crystal; space group; theory; formation energy from the elements [eV atom⁻¹]; expt.
Gd2LuPt2; R-3; DFT (r2SCAN); -1.12; -
Tl4InO2Br3; P-4m2, tetragonal; r2SCAN+rVV10; -1.02; -
orthorhombic V2O5; Pmmn, orthorhombic; DFT (PBEsol); -2.32; formation enthalpy -373 kcal/mol (298 K)
Na6ZnSn2; C2/m, monoclinic; DFT (r2SCAN); -0.23; -
TlRhSnBr6; P1; vdW-DF-cx; -0.63; -
Ti5VGe2B; Amm2, orthorhombic; DFT (r2SCAN); -0.66; -
Rb2AgFeF6; Fm-3m, cubic; r2SCAN+U; -2.58; -
Ag2CrF6; C2, monoclinic; r2SCAN+U; -2.04; -
ThScSi; P4/nmm, tetragonal; DFT (r2SCAN); -0.63; -
Mn2Ni4InSn; P4mm, tetragonal; DFT (r2SCAN); -0.14; -
Li2CaZn5Fe2O10; P1; DFT (r2SCAN); -1.86; -
M'-type YbTaO4; -; DFT (r2SCAN); -3.36; -
RbIF6; Fm-3m; DFT (PBE); -1.95; -
Mn3Ru; Fm-3m, cubic; DFT (r2SCAN); -0.12; -
IrTe2Cl; P21/c, monoclinic; r2SCAN+rVV10; -0.54; -
MnBi; P63/mmc, hexagonal; DFT (PBE); 0.23; formation enthalpy -19.7 kJ/mol
Ce4B7C9; Pmm2; DFT (r2SCAN); -0.43; -
FeMoF6; I4/m, tetragonal; r2SCAN+U; -2.71; -
VCrRh6; P4/mmm, tetragonal; DFT (r2SCAN); -0.27; -
CoO2; Pbcn; DFT (r2SCAN); -1.10; -
KSn2P2; P63/mmc, hexagonal; DFT (r2SCAN); -0.31; -
GdTaRu4Si3; P4/nmm; DFT (r2SCAN); -0.82; -
AgGaB4S8; C2; DFT (r2SCAN); -0.44; -
BaMn4O5; Immm, orthorhombic; r2SCAN+U; -2.13; -